Simulation summary

AlZrNbO6 in P321, no. 150 was studied in HSE06, where its calculated least direct gap equals 4.87 eV.

Zr3GeO7 in C2/c, no. 15 was studied in HSE06, where its calculated least direct gap equals 3.39 eV and its calculated band gap with spin-orbit coupling equals 3.39 eV.

AlPS4 in I-4, no. 82 was studied in HSE06, where its calculated least direct gap equals 3.82 eV, its density equals 2.23 g/cm³ and its energy above competing phases equals 40 meV/atom.

Ga2Al2Ge3SiSe4 in R3m was studied in HSE06, where its calculated least direct gap equals 1.34 eV and its calculated band gap with spin-orbit coupling equals 1.28 eV.

CeZnZr3N6 in Cmc21, no. 36 was studied in r2SCAN, where its calculated least direct gap equals 1.10 eV.

Within HSE06, zircon-type ScAsO4 in I41/amd, no. 141 is found to have a calculated least direct gap of 5.99 eV and a calculated band gap with spin-orbit coupling of 5.99 eV.

RbBr3 in Pnma, no. 62 was studied in HSE06, where its calculated least direct gap equals 3.36 eV and its calculated band gap with spin-orbit coupling equals 3.19 eV.

Within HSE06, LiAlGe2N4 in I-42m, no. 121 is found to have a calculated least direct gap of 3.99 eV and a calculated band gap with spin-orbit coupling of 3.97 eV.

YInO3 in P63cm, no. 185 was studied in HSE06, where its calculated least direct gap equals 3.91 eV, its density equals 6.00 g/cm³ and its energy above competing phases equals 1 meV/atom.

Bi6Zn2Te4Se2S5 in P-3m1, no. 164 was studied in HSE06, where its calculated least direct gap equals 1.03 eV and its calculated band gap with spin-orbit coupling equals 0.20 eV.

CsRbTaVN4 in I-4 was studied in r2SCAN, where its calculated least direct gap equals 1.54 eV.

Within HSE06, Cu2Se in P-1, no. 2 is found to have a calculated least direct gap of 0.89 eV. In the lab, Cu2Se (fluorite, Fm-3m) shows a band gap of 1.2 eV (300 K, direct, uncertain).

Within HSE06, CsYZnTe3 in Cmcm, no. 63 is found to have a calculated least direct gap of 2.14 eV and a calculated band gap with spin-orbit coupling of 1.87 eV.

Within HSE06, In3AsSe3 in R3m is found to have a calculated least direct gap of 1.40 eV and a calculated band gap with spin-orbit coupling of 1.32 eV.

CsMgGaTe3 in Cmcm, no. 63 was studied in HSE06+D3, where its calculated least direct gap equals 1.33 eV, its calculated band gap with spin-orbit coupling equals 1.02 eV, its density equals 5.19 g/cm³ and its energy above competing phases equals 23 meV/atom.

CsTh2Sb3 in P-3m1 was studied in HSE06, where its calculated least direct gap equals 0.98 eV and its calculated band gap with spin-orbit coupling equals 0.38 eV.

ordered Cd0.75Zn0.25Te in P-43m, no. 215 was studied in HSE06, where its calculated least direct gap equals 1.71 eV.

Within HSEsol, LiP3H2 in P6122, no. 178 is found to have a calculated least direct gap of 2.67 eV, a density of 1.67 g/cm³ and an energy above competing phases of 37 meV/atom.

Within r2SCAN, NaCaScGeO5 in Cmme is found to have a calculated least direct gap of 4.90 eV.

CsAg2VSeS3 in Ama2 was studied in r²SCAN+rVV10, where its calculated least direct gap equals 1.20 eV.

Within r²SCAN+rVV10, ScGeAsO6 in P312 is found to have a calculated least direct gap of 4.24 eV.

Within HSE06, LiScSiO4 in Pnma, no. 62 is found to have a calculated least direct gap of 6.66 eV, a density of 3.20 g/cm³ and an energy above competing phases of -12 meV/atom.

Within HSE06, TmTe2 in Pnnm, no. 58 (remark: 4f levels left out) is found to have a calculated least direct gap of 1.54 eV and a calculated band gap with spin-orbit coupling of 0.58 eV.

KVO3 in Pbcm, no. 57 was studied in HSE06, where its calculated least direct gap equals 4.66 eV. When KVO3 (Pbcm) is measured, the band gap is 3.1 eV (powder, 295 K, diffuse reflectance).